DFT results

When Sc2VPd3 in P2/m is calculated with PBEsol+SOC, the total magnetic moment per atom is 0.5 μB per atom.

When Ti2WPt in Fm-3m is calculated with PET-OMat-S (machine-learned potential), the Hill shear modulus is 87.53 GPa, the Young's modulus (Voigt–Reuss–Hill average) is 228.5 GPa, the elastic stiffness constant C11 is 321.5 GPa, the elastic stiffness constant C12 is 132.7 GPa, the elastic stiffness constant C44 is 83.22 GPa and the VRH Poisson's ratio is 0.305.

When ZnS in P3m1 is calculated with r2SCAN+SOC, the calculated energy gap is 2.7 eV. In experiments on ZnS (cubic, F-43m), the band gap is 3.67 eV (298 K).

We ran HSE on Al₂GaN₃ in P6₃mc, #186 (8 GPa) and found that its calculated energy gap is 4.9 eV. When Al2GaN3 (alloy, P63mc) is measured, the band gap is 4.87 eV (film, optical transmittance and reflectance).

We ran HSE on ZrSe₂ (zirconium diselenide) in P6₃mc, #186 and found that its calculated energy gap is 1.1 eV. As measured, ZrSe2 (1T, P-3m1) has a band gap of 1.1 eV.

We ran PET-OMAD-S (machine-learned potential) on Pb2Hg2S3Se in R-3m and found that its formation energy from the elements is -0.3 eV/atom.

When MgZnAl in I4mm is calculated with r²SCAN, the electron-phonon resistivity at 300 K is 5 μΩ·cm.

We ran r²SCAN on Cd₃MgS₂Se₂ in R3m, #160 and found that its lowest Γ-point phonon frequency excluding acoustic modes (imaginary reported as negative) is 29.06 cm-1.

We ran DFT-LDA on Si₂CGe in Pmn2₁, #31 and found that its DOS near EF (about ±0.2 eV) is 0.157 states/eV per atom.

When AlGa₃PAs₃ in Amm2, #38 ((001)-plane biaxial strain: +0.75%) is calculated with HSE, the calculated energy gap is 1.6 eV.

When SrAl2O4 in Fd-3m is calculated with HSE06+BSE, the n at 589 nm including e–h interaction is 1.885. In experiments on SrAl2O4 (P21), the refractive index is 1.649 (at 589 nm, least principal value).

When In₄P₂BiSb in P3m1, #156 is calculated with HSE, the calculated energy gap is 0.0 eV.